AlRu4Si3 [No. 139] by r2SCAN -> bulk modulus 269 GPa
IrV2O7 [P-1] by r²SCAN+rVV10 -> crystallographic density D_x 3.99 g/cm³, energy relative to competing phases 104 meV per atom, cohesive energy 5.69 eV atom⁻¹, N(E_F) 0.28 per eV per atom
V6WO12 [R-3] by r2SCAN -> cell volume per atom 10.1 Å3/atom
Mn2Ti [No. 227], treated as non-magnetic by r2SCAN -> heat of formation 0.04 eV atom⁻¹ [experiment: Mn2Ti (P63/mmc): formation enthalpy -0.2997 eV/atom (298 K, drop calorimetry)]
FeSi-type chromium monogermanide, double counting: fixed, bands: pbesol, kelvin: 600 by PBEsol+DMFT at 600 K with a fixed double counting -> spectral weight on magnetic ions normalised to the total at the poorer edge of the DMFT energy gap, assigned 0 if there is no gap or a broad band sets it 0.00 %
HoMnPS [Pmn21] by r²SCAN+rVV10 (remark: 4f moments left out) -> magnetization M 0.00 Bohr magnetons per atom
V3O4 [No. 3] by r²SCAN+U -> largest atomic magnetic moment 2.02 μ_B, magnetization 0.16 T, magnitude of the spin polarization at the Fermi level 96 %, lowest energy among non-FM spin configurations, referenced to FM -85 meV per magnetic atom
quaternary Heusler SnCoFeTi by r2SCAN -> magnetization M 0.00 Bohr magnetons per atom
Fe4WNb [No. 186], (11-23) facet by PBEsol -> surface energy 3.49 J/m^2
Sn2ZnSiO5 [No. 4] by r²SCAN+rVV10 -> crystallographic density D_x 4.89 g/cm³, energy relative to competing phases 91 meV per atom, cohesive energy 5.03 eV atom⁻¹
ScHf2TiFe4Sn4 [Pm] by r2SCAN -> heat of formation -0.22 eV atom⁻¹
PtBi2O6 [No. 149] by r²SCAN+rVV10 -> magnetization M 0.00 Bohr magnetons per atom
Fe4TaTiGe2 [No. 123] by r2SCAN -> crystallographic density D_x 9.81 g/cm³, energy relative to competing phases 118 meV per atom, cohesive energy 5.07 eV atom⁻¹, N(E_F) 0.41 per eV per atom
MnLiP [No. 55], (110) facet by r2SCAN -> surface energy 0.51 J/m^2
NiMgSi2O6 [No. 14], double counting: following, bands: pbesol, kelvin: 600 by PBEsol+DMFT at 600 K -> spectral weight on magnetic ions normalised to the total at the poorer edge of the DMFT energy gap, assigned 0 if there is no gap or a broad band sets it 0.00 %
Bi2Ti3Li2Te2 [No. 164] by r2SCAN -> magnetization M 0.00 Bohr magnetons per atom
InNiO3 [No. 146] by HSE06 (remark: the magnetic order is undecided) -> largest atomic magnetic moment 1.66 μ_B, magnetization 0.22 T, lowest energy among non-FM spin configurations, referenced to FM 1 meV per magnetic atom
Sn2CrO6 [No. 31] by r²SCAN+U+rVV10 -> heat of formation -1.99 eV atom⁻¹
TiGeMoO6 [C2/m] by r²SCAN+U -> crystallographic density D_x 5.56 g/cm³, energy relative to competing phases 189 meV per atom
Rh5V3Ba [No. 12] by r2SCAN -> magnetization M 0.00 Bohr magnetons per atom
ordered FeGa1.5Al2.5 [No. 8] by r2SCAN -> energy relative to competing phases 48 meV per atom, cohesive energy 3.70 eV atom⁻¹
Bi4RhScBa3 [No. 8] by r2SCAN -> crystallographic density D_x 7.32 g/cm³, energy relative to competing phases 70 meV per atom, cohesive energy 3.68 eV atom⁻¹, N(E_F) 0.32 per eV per atom
In3O4 [P21/c] by r2SCAN -> heat of formation -1.71 eV atom⁻¹
Ga4CrV7N4 [No. 186] by PBEsol -> magnetization M 0.08 Bohr magnetons per atom